Computed values

Experiment gives Pt3In7 (Im-3m) a volume of 20.95 Å³/atom (293 K, diffraction). PET-OMAD-S (machine-learned potential) gives cubic Pt3In7 (space group No. 229) a volume of 21 Å3/atom.